Computed values

At the PBE, Reuss's bound, as under hydrostatic pressure level, Ca(OH)$_{2}$ (P$\bar{3}$m1) shows a bulk modulus of 22 GPa. When Ca(OH)2 (P-3m1) is measured, the bulk modulus is 32.4 GPa (trigonal portlandite (brucite group), single crystal, Brillouin spectroscopy).

At the r2SCAN0 level, CoCO3 (R-3c) shows a bulk modulus of 140 GPa. As measured, CoCO3 (R-3c) has a bulk modulus of 125 GPa (calcite structure, powder, 300 K, high-pressure energy-dispersive XRD).

At the r2SCAN level, bismuth zinc oxyborate (Pba2) shows a bulk modulus of 103 GPa.

At the PBEsol level, schreibersite (Fe$_{3}$P) shows a bulk modulus of 210 GPa. In the lab, Fe3P (I-4) shows a bulk modulus of 162.4 GPa (tetragonal schreibersite-type, 300 K, single-crystal and powder XRD in diamond anvil cell).

According to r2SCAN0, Reuss's bound, as under hydrostatic pressure, PbFeO(BO3) (Pnma) has a bulk modulus of 69 GPa.

At the optB86b-vdW level, PrAlO$_{3}$ (R$\bar{3}$c) shows a bulk modulus of 196 GPa.

At the rVV10 level, hexagonal TiB$_{2}$ shows a bulk modulus of 252 GPa. In the lab, it shows a bulk modulus of 244 GPa.

At the HSE06+D3 level, Fe3Si (Fm-3m) shows a bulk modulus of 139 GPa.

According to r2SCAN+rVV10, magnesite (MgCO3) (R-3c) has a bulk modulus of 122 GPa. When it is measured, the bulk modulus is 114 GPa (magnesite).

At the HSEsol level, scheelite-type BaMoO$_{4}$ (I4$_{1}$/a) shows a bulk modulus of 66 GPa. Experiment gives it a bulk modulus of 56 GPa (scheelite, high-pressure synchrotron powder X-ray diffraction).

According to vdW-DF-cx, Reuss's bound, as under hydrostatic pressure, hcp Cd (P6$_{3}$/mmc) has a bulk modulus of 50 GPa. When Cd (P63/mmc) is measured, the bulk modulus is 46.7 GPa (300 K).

At the vdW-DF2 level, fluorite CdF$_{2}$ (Fm$\bar{3}$m) shows a bulk modulus of 92 GPa. Experimentally, CdF2 (Fm-3m) has a bulk modulus of 105.4 GPa (adiabatic).

At the vdW-DF-cx level, geikielite (MgTiO3) (R-3) shows a bulk modulus of 169 GPa. When MgTiO3 (R-3) is measured, the bulk modulus is 161 GPa (single crystal, high-pressure single-crystal X-ray diffraction).

According to PET-MAD, Reuss's bound at 300 K, on a structure that the potential relaxed and DFT didn't, rock-salt SrSe (Fm$\bar{3}$m) has a bulk modulus of 43 GPa. Measurements on it find a bulk modulus of 46.7 GPa (298 K, isothermal).

At the optB88-vdW level, zinc-blende ZnS (F-43m) shows a bulk modulus of 72 GPa. Measurements on ZnS (F-43m) find a bulk modulus of 77.1 GPa (sphalerite, 298 K, adiabatic).

At the optB86b-vdW level, diamond-cubic Ge (Fd-3m) shows a bulk modulus of 63 GPa. In experiments on it, the bulk modulus is 76 GPa (isotropic aggregate from single-crystal data).

According to vdW-DF3-opt2, CoPt$_{3}$ (Pm$\bar{3}$m) has a bulk modulus of 240 GPa.

According to r2SCAN+rVV10, mullite-type BiMn$_{2}$O$_{5}$ has a bulk modulus of 157 GPa. In the lab, it shows a bulk modulus of 138 GPa (synchrotron powder XRD in diamond anvil cell).

According to LAK, Reuss's bound, as under hydrostatic pressure, smithsonite (ZnCO3) (R-3c) has a bulk modulus of 134 GPa. Experimentally, it has a bulk modulus of 124 GPa.

According to PBEsol, L12 Zr$_{3}$Al has a bulk modulus of 107 GPa.

According to r2SCAN+D3, Reuss's bound, as under hydrostatic pressure, Na2Mg(CO3)2 (R-3) has a bulk modulus of 78 GPa. In experiments on it, the bulk modulus is 71.1 GPa (single crystal, synchrotron single-crystal XRD in a diamond-anvil cell to 13.7 GPa).

According to PBE, Reuss's bound, as under hydrostatic pressure, BaMnF$_{4}$ (Cmc2$_{1}$) has a bulk modulus of 50 GPa.

At the revPBE level, B1 PbTe shows a bulk modulus of 35 GPa. Experimentally, it has a bulk modulus of 39.8 GPa.

According to RPBE, Reuss's bound, as under hydrostatic pressure, KCN (Pmmn) has a bulk modulus of 12 GPa. Measurements on KCN (NaCl type, Fm-3m) find a bulk modulus of 14.3 GPa.

According to LDA, BiCuOSe (P4/nmm) has a bulk modulus of 96 GPa. When it is measured, the bulk modulus is 83 GPa (powder, synchrotron XRD in diamond anvil cell).

At the PET-OMAD, Reuss's bound at 300 K, on a structure that the potential relaxed and DFT didn't level, ZrGeO4 (I41/a) shows a bulk modulus of 207 GPa. Experiment gives it a bulk modulus of 238 GPa.

At the rev-vdW-DF2 level, Nb$_{2}$SnC MAX phase shows a bulk modulus of 168 GPa. Experimentally, it has a bulk modulus of 180 GPa (MAX phase).

At the PBE level, Mo2BC (Cmcm) shows a bulk modulus of 318 GPa.

At the OFR2 level, B2 TiNi shows a bulk modulus of 178 GPa. When it is measured, the bulk modulus is 140 GPa (B2).

At the optB86b-vdW level, 3C-SiC (F$\bar{4}$3m) shows a bulk modulus of 215 GPa. In the lab, it shows a bulk modulus of 225 GPa (β (3C), 298 K, from elastic constants).

According to PBE0, K2Cd(CN)4 (Fd-3m) has a bulk modulus of 15 GPa.

At the revPBE level, yttrium iron garnet (Y$_{3}$Fe$_{5}$O$_{12}$) shows a bulk modulus of 136 GPa. As measured, it has a bulk modulus of 161.5 GPa (garnet, single crystal, 296 K, from single-crystal stiffnesses).